compound	space group	system	functional	remark	result	lab value
C4H6O2S2	P-1	-	rVV10	-	atomic volume 10.5 Å3/atom	volume = 10.92 Å³/atom (153 K, diffraction)
RhBaO6I	P312	pressure: 15 GPa	r²SCAN	doubtful: two programs disagree under PBEsol	atomic volume 13.6 Å3/atom	-
SnCdCa	P63/mmc	-	SevenNet-0 (machine-learned potential)	-	elastic stiffness c44 12.82 GPa; VRH Poisson's ratio 0.350; polycrystalline longitudinal elastic wave velocity vl 2.947 km/s; transverse wave speed cT in a polycrystalline solid 1.415 km/s; Debye temperature from elastic constants 158.3 K	-
BaZnO2	P3121	-2.4% biaxial strain in the (10-10) plane	r²SCAN	-	electron effective mass 0.39 m₀	-
LaRbSe2	R-3m	in the unit cell of RbLaS2	HSE06	-	calculated Eg (direct) 3.196 eV; polycrystalline shear modulus in the Voigt-Reuss-Hill approximation 25.31 GPa; E_VRH 65.74 GPa; elastic stiffness c11 91.76 GPa; elastic stiffness c12 33.36 GPa; elastic stiffness c13 40.82 GPa	-
InAuPd4	C2/m	-	vdW-DF-C09	-	density of states within about 0.2 eV of the Fermi energy 0.442 states/eV per atom	-
PbAlPd6	Amm2	-	r²SCAN	-	ΔEf -0.45 eV/atom	-
Al2Cu3Y	Cmmm	-	PBEsol	-	calculated electronic band gap 0.00 eV	-